Within PBE, SrYGaO4 [I4mm] (external pressure of 8 GPa) is found to have a lattice parameter a of 3.766 angstrom, a lattice constant c of 12.11 angstrom, a crystallographic density Dx of 6.002 g/cm3, a nearest-neighbor distance averaged over all atoms of 2.049 angstrom, a shortest center-to-vertex distance in the O coordination polyhedron of 1.892 angstrom and a maximum first-shell O–neighbour separation r_max of 2.296 angstrom.
Ba10InAl10Bi [Pmm2] was studied in PBEsol, where its density of electronic states g(E) within roughly 0.4 eV on either side of the Fermi level equals 0.533 states/eV per atom.
PdPtGeSi [Pm] (ε_biax = +1% in the (001) plane) was studied in SCAN, where its computed band-gap energy equals 0.00 eV.
Within AM05, Bi2FeAlO6 [C2/m] (external pressure of 4 GPa) is found to have a density of electronic states g(E) within roughly 0.2 eV on either side of the Fermi level of 0.297 states/eV per atom and an electron spin polarization in an energy window around EF of -58.80 %.
Pb2LaTaO6 [Pmm2] was studied in r2SCAN+rVV10 (remark: doubtful), where its hole effective mass mh* harmonically averaged over directions equals 1.164 m0.
fergusonite LuTaO4 [C2/c] was studied in r²SCAN, where its crystallographic density Dx equals 9.751 g/cm3, its nearest-neighbor distance averaged over all atoms equals 1.959 angstrom, its lattice parameter a equals 6.937 angstrom, its b lattice parameter equals 10.85 angstrom, its lattice constant c equals 5.039 angstrom and its interaxial angle β in the conventional cell equals 131.0 °. In the lab, LuTaO4 (phase not stated) shows a density of 9.75 g/cm³.
Ag5CuSn2 [Pmm2] (ε_biax = -3% in the (001) plane) was studied in PBEsol, where its maximum first-shell Ag–neighbour separation r_max equals 3.140 angstrom and its out-of-plane strain normal to (001) equals 4.584 %.
Sn2Ge3Se5 [C2/m] was studied in rev-vdW-DF2, where its V/N equals 25.3 Å³/atom.
HfZrO4 [Pc] (using the HfTiO4 cell parameters) was studied in PBE, where its nearest-neighbor distance averaged over all atoms equals 2.021 angstrom and its average distance from the Zr site to its 5 nearest neighbors equals 2.081 angstrom.
Within PBE, cubic perovskite BaNbO3 is found to have a density of electronic states g(E) within roughly 0.2 eV on either side of the Fermi level of 0.248 states/eV per atom.
ε-InSe [P-6m2] (ε_biax = -1.6% in the (0001) plane) was studied in HSE06@PBE, where its computed band-gap energy equals 1.21 eV. Experimentally, unstrained InSe (P-6m2) has a band gap of 1.31 eV (4 K, near-band-edge photoluminescence peak).
Zn2SeTe [P3m1] (ε_biax = +1.5% in the (11-20) plane) was studied in HSE06@PBE, where its computed smallest direct gap equals 1.051 eV. Experiment gives unstrained ZnSe0.5Te0.5 (alloy, F-43m) a band gap of 2.3 eV.
Fe2Co3Pt3 [P-4m2] (ε_biax = -0.8% in the (001) plane) was studied in AM05, where its net spin moment equals 1.49 μ_B/atom.
BaSrHfSnO6 [P42/mmc] was studied in MACE-MPA-0 (machine-learned potential), where its V/N equals 14.4 Å³/atom.
SrCr2F10 [C2] was studied in PBE+U, where its net spin moment equals 0.00 μ_B/atom.
Within LDA, Al3AsSb2 [P3m1] (remark: without LO-TO splitting) is found to have a highest Γ-point phonon frequency of 362 cm^-1.